{"compound": "Föppl-structure lithium peroxide", "method": "HSE06", "calculated largest energy gap near the Fermi level [eV]": 4.452, "calculated highest occupied to lowest unoccupied eigenvalue gap [eV]": 4.452, "expt.": "optical gap 3.0 eV (powder, 295 K, UV/Vis diffuse reflectance)"}
{"compound": "orthorhombic PdSc", "space_group": "Cmcm, No. 63", "system": "(010) slab, film thickness 9.8 Å", "method": "r2SCAN", "average DOS within approximately ±0.2 eV of the Fermi level [states/eV per atom]": 0.686}
{"compound": "orthorhombic Cu2NiCo2Ru3", "space_group": "C222, No. 21", "system": "Au replacing Co (Au_Co) (site 2 of 2), 1 out of 8", "method": "BEEF-vdW", "average DOS within approximately ±0.4 eV of the Fermi level [states/eV per atom]": 1.298, "near-EF spin polarization [%]": -19.56, "total magnetization of the cell [μ_B]": 15.51, "highest spin magnetic moment among all atomic sites [μ_B]": 1.425}
{"compound": "zinc silicate phase II", "system": "Pt replacing Zn (Pt_Zn), 1 out of 8", "method": "HSE06", "substitutional energy [eV]": 5.18}
{"compound": "TiIr2In", "space_group": "I4/mmm", "system": "neutral N interstitial, 32-atom cell, from the pure elements", "method": "SevenNet-l3i5 (machine-learned potential)", "formation energy [eV]": 0.83}
{"compound": "orthorhombic Ga4CuPt3Y2", "space_group": "C222, No. 21", "system": "Lu replacing Y (Lu_Y), 1 out of 6", "method": "HSE12s", "remark": "doubtful: the cells may differ in a second way, such as a distortion that only some of them made, so their differences needn't come from the stated change", "average DOS within approximately ±0.4 eV of the Fermi level [states/eV per atom]": 0.421}
{"compound": "rhombohedral ZnNi2Co", "space_group": "R-3m, No. 166", "system": "(11-20) slab, film thickness 7.5 Å", "method": "r2SCAN", "WF [eV]": 4.22}
{"compound": "Rb2CoO3", "space_group": "Cmce", "method": "PBEsol", "remark": "not the ground state", "average DOS within approximately ±0.4 eV of the Fermi level [states/eV per atom]": 0.599, "near-EF spin polarization [%]": -34.22, "highest spin magnetic moment among all atomic sites [μ_B]": 0.871}
{"compound": "rhombohedral In2Zn2O5", "space_group": "R3m, No. 160", "method": "MACE-MPA-0 (machine-learned potential)", "volume [Å³/atom]": 13.5}
{"compound": "rhombohedral Al4PtRu", "space_group": "R-3m, No. 166", "system": "(11-20) slab, film thickness 6.2 Å", "method": "r2SCAN", "WF [eV]": 4.39}
{"compound": "orthorhombic HRhS2", "space_group": "Pmn21, No. 31", "system": "freestanding sheet, 1 layer thick", "method": "LDA", "valence band maximum below the vacuum level [eV]": 5.50}
{"compound": "monoclinic Cd3SeTe2", "space_group": "Cm, No. 8", "system": "Bi replacing Te (Bi_Te) (site 3 of 4), 1 out of 12", "method": "HSE06", "remark": "doubtful", "substitutional energy [eV]": 2.41}
{"compound": "orthorhombic ScYGe2", "space_group": "Pmc21, No. 26", "system": "(010) slab, film thickness 16.7 Å", "method": "r2SCAN", "γ_surf [J m-2]": 1.55}
{"compound": "rock-salt ZnO", "space_group": "Fm-3m", "system": "(110) surface, 9.1 Å film", "method": "r2SCAN", "average nearest-neighbor distance [Å]": 2.046, "film thickness (nucleus to nucleus) [Å]": 7.449, "shortest interatomic distance d_min [Å]": 2.023}
{"compound": "orthorhombic Ni2CoVSi5", "space_group": "Imm2, No. 44", "system": "(100) slab, film thickness 5.7 Å", "method": "r2SCAN", "average nearest-neighbor distance [Å]": 2.284, "film thickness (nucleus to nucleus) [Å]": 3.946, "shortest interatomic distance d_min [Å]": 2.240}
{"compound": "monoclinic Nb3TaHf3C7", "space_group": "Cm, No. 8", "system": "neutral C-site vacancy (V_C) (site 7 of 7), 42-atom cell, μi = μi(pure element)", "method": "OFR2", "remark": "doubtful: it includes the strain energy of another functional's geometry", "formation energy [eV]": 0.21}
{"compound": "tetragonal ZnZrSc4", "space_group": "P4/mmm, No. 123", "system": "(110) slab, film thickness 6.8 Å", "method": "PET-MAD-S 1.6 (machine-learned potential)", "γ_surf [J m-2]": 1.28}
{"compound": "monoclinic SnGe11Si2", "space_group": "Cm, No. 8", "system": "neutral Ge-site vacancy (V_Ge) (site 9 of 11), supercell size: 42 atoms", "method": "r2SCAN", "average outward displacement of the defect's nearest neighbors [Å]": -0.320, "largest displacement magnitude among host-lattice atoms [Å]": 0.514}
{"compound": "K2MgCoH6", "space_group": "P-3", "method": "rev-vdW-DF2", "average DOS within approximately ±0.4 eV of the Fermi level [states/eV per atom]": 0.284}
{"compound": "orthorhombic Al5Fe", "space_group": "Pmma, No. 51", "method": "PBEsol", "wavenumber of the lowest-lying optical phonon at the Brillouin zone centre (negative if imaginary) [cm^-1]": 101.2}
{"compound": "La3Au3AlGa5", "space_group": "Cm", "method": "r2SCAN", "density ρ [g/cm3]": 8.592, "average nearest-neighbor distance [Å]": 2.738, "length of lattice vector a [Å]": 7.522, "b-axis length [Å]": 13.05, "c [Å]": 6.000, "conventional unit-cell parameter β [degrees]": 114.8}
{"compound": "tetragonal Pd14TiZr", "space_group": "P4/mmm, No. 123", "system": "neutral Pd-site vacancy (V_Pd) (site 2 of 5), supercell size: 32 atoms", "method": "r²SCAN-L", "average DOS within approximately ±0.4 eV of the Fermi level [states/eV per atom]": 0.962}
{"compound": "hexagonal titanium disulfide (TiS2)", "space_group": "P63mc, No. 186", "system": "freestanding sheet, layer count 3", "method": "rVV10", "energy of cleavage [J m-2]": 0.42}
{"compound": "orthorhombic NiTaSi", "space_group": "Pnma, No. 62", "method": "SevenNet-l3i5 (machine-learned potential)", "enthalpy of formation [eV/atom]": -0.70}
{"compound": "trigonal CV2", "space_group": "P-3m1, No. 164", "system": "F replacing C (F_C), 1 out of 9", "method": "r2SCAN", "average DOS within approximately ±0.4 eV of the Fermi level [states/eV per atom]": 0.617}
{"compound": "monoclinic V2WNb3C6", "space_group": "Pm, No. 6", "system": "neutral Nb-site vacancy (v_Nb) (site 2 of 3), supercell size: 24 atoms", "method": "PBEsol", "average DOS within approximately ±0.4 eV of the Fermi level [states/eV per atom]": 0.384}
{"compound": "tetragonal CoZr4P", "space_group": "P4/mcc, No. 124", "system": "Rh replacing Co (Rh_Co), 1 out of 4", "method": "LDA", "remark": "doubtful: it includes the strain energy of another functional's geometry", "substitutional energy [eV]": -0.80}
{"compound": "Cd2In2O5", "space_group": "R3m", "system": "(11-20) surface, 7.1 Å film", "method": "HSE06", "γ_surf [J m-2]": 0.80}
{"compound": "Pt2Ni5Ga2", "space_group": "C2/m", "system": "(100) surface, 10.5 Å film", "method": "WC", "average DOS within approximately ±0.2 eV of the Fermi level [states/eV per atom]": 1.413}
{"compound": "trigonal Nb3TiS8", "space_group": "P-3m1, No. 164", "method": "GFN1-xTB (tight binding)", "remark": "doubtful: it relaxed to a cell whose proportions differ from the given one's by over 8%", "volume [Å³/atom]": 15.5}
{"compound": "tetragonal GaTa5Si2", "space_group": "I4/mcm, No. 140", "system": "neutral Ta-site vacancy (V_Ta) (4-fold site), 32-atom cell, μi = μi(pure element)", "method": "optB88-vdW", "remark": "doubtful: it includes the strain energy of another functional's geometry", "formation energy [eV]": 3.05}
{"compound": "PtPd2Al", "space_group": "I4/mcm", "system": "(101) surface, 11.1 Å film", "method": "r2SCAN", "WF [eV]": 4.96}